- tetragonal Cu$_2$HgTiTe$_4$ [P$\bar{4}$2m, no. 111]: r2SCAN formation energy -0.43 eV per atom
- trigonal MgAl$_4$Ti$_5$N$_{10}$ [P3m1, no. 156], (0001) surface plane: r2SCAN surface energy 1.89 J/m²
- tetragonal Ca$_2$Cu$_3$O$_4$Cl$_2$ [I4/mmm, no. 139], carriers: holes: HSE06 (remark: or more, without spin-orbit coupling) hole mass in HSE06, in the heaviest direction 50 mₑ
- monoclinic AgCuHgZnBr$_6$ [C2, no. 5]: r2SCAN+rVV10 shear modulus 5.6 GPa, Young's modulus 15.4 GPa
- tetragonal AgZn$_2$AlO$_4$ [I$\bar{4}$2m, no. 121]: HSE06 (remark: with a line 82% as strong at 702 cm⁻¹) frequency of the strongest infrared line in HSE06 464 cm⁻¹
- CsMgBr3 [Pm-3m]: r2SCAN density 4.21 g/cm³, energy above competing phases 38 meV/atom, cohesive energy 3.14 eV/atom
- tetragonal AgCuInGaTe$_4$ [I$\bar{4}$, no. 82], temperature: 900, bands: hse06, carriers: holes, doping: 19: strained cells' stresses (r2SCAN+rVV10) longitudinal modulus, as AMSET was given it 77 GPa
- orthorhombic Ac$_8$Sn$_4$O$_3$ [Pmm2, no. 25]: r2SCAN shear modulus 32 GPa, Young's modulus 81 GPa
- hexagonal GdTa$_7$O$_{19}$ [P$\bar{6}$c2, no. 188]: r2SCAN volume 12.4 Å³ per atom
- tetragonal HfNb$_{14}$O$_{33}$ [P$\bar{4}$m2, no. 115]: r2SCAN least plasma energy over polarisations 0.02 eV, ratio of the second-greatest to the greatest of the three principal plasma energies 1, share of sunlight that a flat surface absorbs 62 %, transmittance of daylight through a film 10 nm thick 87 %, plasmonic quality −ε1/ε2 at 633 nm 0.00, reflectance at 633 nm 11 %
- Mg4VO5 [R-3m], temperature: 300: Boltzmann equation in r2SCAN+U (remark: without scattering by spins) mean lattice thermal conductivity in r2SCAN+U at 300 K 27.5 W/(m K), lattice thermal conductivity in its worst direction at 300 K by the Boltzmann equation in r2SCAN+U 19.05 W/(m K)
- orthorhombic TiVO$_4$ [Cmmm, no. 65]: r2SCAN (remark: the magnetic order is undecided) largest atomic moment 0.82 μB, magnetisation 0.19 T, size of the spin polarisation at Fermi level 100 %, lead of parallel spins over the best other order -0.1 meV per magnetic atom
- pyrochlore Lu2V2O7 [Fd-3m]: r2SCAN+U bulk modulus 219 GPa
- TaVWRe [F-43m]: r2SCAN bulk modulus 277 GPa
- monoclinic HfP$_2$O$_6$ [P2$_1$, no. 4]: r2SCAN bulk modulus 55 GPa
- FeGeO4H [Pm], temperature: 300, grain: 20: Boltzmann equation in PET-OMat, on a structure that the potential relaxed and DFT didn't mean lattice thermal conductivity at 300 K by the Boltzmann equation in a learned potential 15.03 W/(m K), lattice thermal conductivity in its best direction at 300 K by the Boltzmann equation in a learned potential 21.67 W/(m K), lattice thermal conductivity in its worst direction at 300 K by the Boltzmann equation in a learned potential 10.41 W/(m K), ratio of the best direction's lattice thermal conductivity to the worst's at 300 K by the Boltzmann equation in a learned potential 2.08, mean lattice thermal conductivity with one isotope of each element at 300 K by the Boltzmann equation in a learned potential 15.30 W/(m K), mean width of the phonons, as a share of their frequency, at 300 K by the Boltzmann equation in a learned potential 1.46 %
- orthorhombic MnGeO$_4$ [Cmmm, no. 65]: r2SCAN+U density 5.70 g/cm³, energy above competing phases 0 meV/atom
- SrGe2As2 [R-3m]: r2SCAN volume 24.1 Å³ per atom
- tetragonal LaBiTe [P4/nmm, no. 129]: r2SCAN+D4 formation energy -1.43 eV per atom
- Nd2NiRh3Ge4 [P-4m2]: r2SCAN volume 17.8 Å³ per atom
- orthorhombic Al$_2$SiB$_2$ [Pnma, no. 62]: r2SCAN formation energy -0.03 eV per atom
- tetragonal La$_4$Bi$_2$Sb [I$\bar{4}$2d, no. 122]: PBEsol shear modulus 28 GPa, Young's modulus 73 GPa
- rhombohedral Na$_5$Ca$_2$N [R$\bar{3}$m, no. 166]: r2SCAN+rVV10 bulk modulus 15 GPa
- cubic Nb$_3$As [Pm$\bar{3}$n, no. 223]: r2SCAN+rVV10 volume 16.7 Å³ per atom; vs experimental value: Nb3As (P42/n): volume = 17.22 Å³/atom (diffraction)